| formula | space group | system | lab value | functional | remark | result |
|---|---|---|---|---|---|---|
| LaTa$_3$O$_9$ | C2/m | +1% uniaxial deformation along [010] | - | rev-vdW-DF2 | doubtful | harmonic mean of the directional hole effective masses 1.587 m0 |
| zinc-blende GaN | F-43m | - | GaN (P63mc): volume = 11.52 Å³/atom (diffraction) | rev-vdW-DF2 | - | cell volume per atom 11.6 Å³/atom |
| CuZn3O4 | P3m1 | - | - | MACE-MPA-0 (machine-learned potential) | - | Voigt–Reuss–Hill shear modulus 31.04 GPa; modulus of elasticity (Hill average) 86.18 GPa; single-crystal elastic constant C11 178.2 GPa; single-crystal elastic constant C12 116.6 GPa; single-crystal elastic constant C13 95.65 GPa; single-crystal elastic constant C33 183.4 GPa |
| NbOS | - | sheet | - | revPBE | doubtful | work function φ 5.91 eV |
| Sr$_3$NAs | Pnma | - | - | PW91 | doubtful: it includes the strain energy of another functional's geometry | ΔE$_f$ -1.15 eV per atom |
| WNbP2Cl2 | P-6m2 | - | - | PBE+D3(BJ) | doubtful: the k-mesh, or the interpolation on it, may be too coarse | density of electronic states g(E) within roughly 0.2 eV on either side of the Fermi level 0.540 states/eV per atom |
| AgAuI$_2$ | P3m1 | - | - | HSE06 | - | theoretical minimum direct band gap 1.298 eV |
| Ag$_2$YInSe$_4$ | I$\bar{4}$ | - | - | SevenNet-l3i5 (machine-learned potential) | - | bulk modulus K 43 GPa |
| HfZrO$_4$ | P$\bar{4}$m2 | +3.6% uniaxial deformation along [001] | - | revPBE | - | cell volume per atom 12.0 Å³/atom |
| ZrTaN2 | P-3m1 | - | - | PBEsol | - | lowest optical phonon frequency at Γ (imaginary shown as negative) 148.9 1/cm |
| C15 ZrZn$_2$ | - | - | - | r2SCAN+SOC | without LO-TO splitting | top zone-centre optical mode 268 1/cm |
| Mo$_3$WSe$_8$ | Imm2 | - | - | PBE+D3(BJ) | - | maximum first-shell Se–neighbour separation r$_{max}$ 2.534 Å |
| TaWO5 | Amm2 | on the lattice of RuWO5 | - | PBEsol | - | density of electronic states g(E) within roughly 0.2 eV on either side of the Fermi level 0.306 states/eV per atom |
| Ag$_3$Bi$_2$SbSe$_6$ | P$\bar{3}$m1 | - | - | SevenNet-l3i5 (machine-learned potential) | - | bulk modulus K 56 GPa |
| Te$_4$Se$_5$ | P1 | P1-type order, 44% pairs of dissimilar atoms | - | PET-OMAD-S (machine-learned potential) | - | total energy with respect to the P1 configuration with 89% unlike-atom pairs 24.51 meV per atom |
| K$_4$CuP$_2$ | R$\bar{3}$m | constrained to the K$_4$CdP$_2$ lattice | - | PBEsol | - | density of electronic states g(E) within roughly 0.2 eV on either side of the Fermi level 0.554 states/eV per atom; DOS spin polarization near E$_F$ -47.01 %; highest spin moment of any atom 0.154 μ_B |
| CaP2Cr2O8 | R-3 | - | - | PBE+U | - | highest spin moment of any atom 3.790 μ_B |
| Li2PbGeS4 | I-4 | on the lattice of Li2PbGeSe4 | unstrained Li2PbGeS4 (tetragonal, I-42m): band gap = 2.41 eV | r²SCAN | - | theoretical band-gap energy 1.71 eV |
| Ga$_6$P$_5$As | Cm | - | - | PBE | - | ΔE$_f$ -0.28 eV per atom |
| NbBi | I4$_1$md | - | - | LDA | without LO-TO splitting | top zone-centre optical mode 214 1/cm |
| LuTaO$_4$ | I$\bar{4}$m2 | - | LuTaO4 (M'-type fergusonite, P2/a, P2/c): static permittivity = 16.2 (ceramic, 300 K, infrared reflectivity fit) | LDA | - | static ε$_r$ 39.6 |
| YHg | Pm$\bar{3}$m | +2% biaxial strain parallel to (001) | unstrained YHg (Pm-3m): volume = 24.92 Å³/atom (diffraction) | rSCAN | - | cell volume per atom 25.9 Å³/atom |
| MoSe$_2$ | - | 2D form, in-plane ε$_{xx}$ = ε$_{yy}$ = -0.5% | - | HSE06@PBE | - | theoretical minimum direct band gap 1.992 eV |
| TiSiC$_2$ | P6$_3$mc | - | - | PBEsol | - | theoretical band-gap energy 0.97 eV |